{"compound": "MnNi2Au", "space_group": "Pmm2", "method": "PBE", "volume [Å³ per atom]": 13}
{"compound": "B2 MgAg", "system": "+3% (001) biaxial strain", "method": "EAM (force field)", "volume [Å³ per atom]": 20, "lab value": "unstrained MgAg (Pm-3m): volume 18.00 Å³/atom (diffraction)"}
{"compound": "NaAgCl2", "space_group": "P3m1", "method": "r²SCAN", "volume [Å³ per atom]": 22}
{"compound": "BaCaV2O7", "space_group": "Immm", "method": "PBE+U", "volume [Å³ per atom]": 13}